DFT results

At the DFT (r2SCAN) level, ZrPt2Zn [Fm-3m, No. 225] shows an E_f of -0.90 eV per atom. At the r2SCAN+U level, CoSnF6 [R-3, No. 148] shows a ρ of 4.51 g/cm^3 and a signed distance to the hull of all other phases (positive above) of -73 meV/atom. According to DFT (PBE), PbSO4 [I41/a] has a net spin moment of 0.00 Bohr magnetons per atom. At the DFT (PBE) level, rutile-type ZrO2 [P42/mnm, No. 136] shows an E_f of -3.38 eV per atom. When ZrO2 (phase not stated) is measured, the formation enthalpy is -1098 kJ/mol (298.15 K). At the DFT (r2SCAN) level, high-temperature hexagonal BaAl2O4 shows a ρ of 4.07 g/cm^3, a signed distance to the hull of all other phases (positive above) of -21 meV/atom and a cohesive energy per atom of 6.26 eV per atom. Experiment gives BaAl2O4 (P63) a density of 3.99 g/cm³. According to DFT (r2SCAN), BaBi2O4 [P21/m, No. 11] has a net spin moment of 0.00 Bohr magnetons per atom. According to DFT (r2SCAN), A15 Nb3Pt has a shear modulus of elasticity of 88 GPa and a tensile modulus of 232 GPa. At the r2SCAN+U level, RuVF8 [P-1, No. 2] shows an E_f of -2.46 eV per atom. According to r2SCAN+rVV10, CsBaI3 [Cmcm] has a net spin moment of 0.00 Bohr magnetons per atom. According to DFT (r2SCAN), TlNdS2 [R-3m, No. 166] has a ρ of 6.08 g/cm^3 and a signed distance to the hull of all other phases (positive above) of -13 meV/atom. At the hybrid DFT (HSE06) level, K2Na2PdH4 [I4mm, No. 107] shows a calculated band gap of 0.83 eV. At the DFT (r2SCAN) level, CaEu2O3 [C2/c, No. 15] shows a cell volume per atom of 15.4 Å³/atom. According to DFT (r2SCAN), NaTl2 [I4/mmm, No. 139] has an E_f of -0.13 eV per atom. At the DFT (PBE) level, TbCuZn [Pnma, No. 62] shows a cell volume per atom of 19.0 Å³/atom. At the DFT (r2SCAN) level, Y2Rh3Ga [R-3m, No. 166] shows a B_0 of 141 GPa. At the DFT (r2SCAN) level, La2ScAlO6 [R32, No. 155] shows a cell volume per atom of 12.1 Å³/atom. According to r2SCAN+U, Sc2V7O10 [P1] has an E_f of -2.58 eV per atom. According to r2SCAN+rVV10, CsBiZrS4 [Pmc21] has an E_f of -1.33 eV per atom. At the r2SCAN with independent particles and HSE06's gap, where absorption reaches 1 per μm level, Lu3GaO6 [Cmc21] (gap: HSE06, wavelength: 589, thickness: 500) (remark: by direct transitions alone, 0.26 eV above the indirect gap) shows a photon energy at which the absorption coefficient reaches 1 μm⁻¹ of 5.39 eV. At the PBE+U level, FeF3 [R32, No. 155] shows an E_f of -2.61 eV per atom. Measurements on FeF3 (trigonal, R-3c) find a formation enthalpy of -1042 kJ/mol. At the DFT (r2SCAN) level, NiMnSe2 [R3m, No. 160] shows an E_f of -0.54 eV per atom. According to PBE0, HeSiO2 [Ima2, No. 46] has an E_f of -2.19 eV per atom. At the hybrid DFT (HSE06) level, BeF2 [I4/mcm, No. 140] shows an E_f of -3.24 eV per atom. In experiments on BeF2 (α (hexagonal, α-quartz type)), the formation enthalpy is -245.4 kcal/mol, or -3.547 eV/atom (298 K, calorimetry plus transition enthalpy). According to hybrid DFT (HSE06), Ca2Bi2TeCl5 [P-3m1, No. 164] has a calculated direct gap E_g^dir of 0.54 eV. At the DFT (PBE) level, MoTcFeB2 [Cmmm, No. 65] shows a net spin moment of 0.00 Bohr magnetons per atom. According to r2SCAN+U, KFeO2 [R32] has an E_f of -1.77 eV per atom. Experimentally, KFeO2 (Pbca) has a formation enthalpy of -691 kJ/mol (298 K, thermochemical tables). At the DFT (r2SCAN) level, TaHg [Pm-3m] (no spin) shows a ρ of 16.90 g/cm^3, a cohesive energy per atom of 3.59 eV per atom and a total density of states (TDOS) at E_F of 0.97 per eV per atom. According to DFT (r2SCAN), InTaN2 [I-42d, No. 122] has a ρ of 7.23 g/cm^3 and a cohesive energy per atom of 5.54 eV per atom. According to DFT (r2SCAN), RaN6 [P-1] has a cell volume per atom of 16.0 Å³/atom. At the r2SCAN+U level, SrCoO2 [I-42d] shows an E_f of -2.07 eV per atom. At the PBE linear response level, Mn2BiSb [P-3m1] (transition: Curie) shows a Weiss temperature from linear-response exchange parameters of 777 K, a spin-wave bandwidth (linear response) of 184 meV and a linear-response spin-wave stiffness constant of 561 meV Å². According to r2SCAN+D4, WTe2Cl4 [Cm, No. 8] (without spin polarization) has a cell volume per atom of 29.3 Å³/atom.